Calculated properties

HSE06 hybrid DFT gives C2HfMo3N2 (space group C2/m) a volume per atom of 10.6 Å3/atom.
WC predicts that Cs2F6LiN (space group Fm-3m) (external pressure of 3 GPa) has a volume per atom of 13.6 Å3/atom.
r2SCAN meta-GGA gives anti-CdI2-type dititanium oxide (under uniaxial strain of -1% in the [1-100] direction) a volume per atom of 12.1 Å3/atom.
DFT (PBEsol) predicts that Ga2NTi6 (space group Fm-3m) has a volume per atom of 14.5 Å3/atom.
PET-OMat-S (machine-learned potential) predicts that Al6CuIr2Ni (space group Amm2) (external pressure of 2.5 GPa) has a volume per atom of 13.6 Å3/atom.
r2SCAN meta-GGA gives Fe4RuTi5 (space group P4/mmm) a volume per atom of 13.1 Å3/atom.
HSE06 hybrid DFT predicts that Hg2MgTe6Zn3 (space group Pmm2) has a volume per atom of 31.8 Å3/atom.
HSE06 hybrid DFT gives Mg3GaN3 (space group P63/mmc) a volume per atom of 13.8 Å3/atom.
r2SCAN+D3(BJ) gives C5H6O2 (space group P21/c) (external pressure of 4.5 GPa) a volume per atom of 7.1 Å3/atom. Experiment gives C5H6O2 (P21/c) at ambient pressure a volume of 9.14 Å³/atom (163 K, diffraction).
DFT (PBEsol) gives CoPd3Pt3 (space group R3m) (spins ferromagnetic) a volume per atom of 14.3 Å3/atom.
EAM (force field) predicts that Cr3Si-type AlMo3 ((111) biaxial strain, ε = +1.5%) has a volume per atom of 16.7 Å3/atom.
r2SCAN+D3(BJ) predicts that PtSSe3Sn (space group P3m1) has a volume per atom of 22.9 Å3/atom.
r2SCAN meta-GGA predicts that Cd3Mg2O6Zn (space group P2/m) (under uniaxial strain of -1% in the [010] direction) has a volume per atom of 11.9 Å3/atom.
Stillinger-Weber (force field) gives CdHgS4Zn2 (space group I-4) a volume per atom of 22.3 Å3/atom.
rVV10 gives C10H10O4Te2 (space group P-1) (external pressure of 1 GPa) a volume per atom of 10.6 Å3/atom.
PET-OMat-S (machine-learned potential) predicts that Be2Hg3Se4Te (space group R3m) has a volume per atom of 26.1 Å3/atom.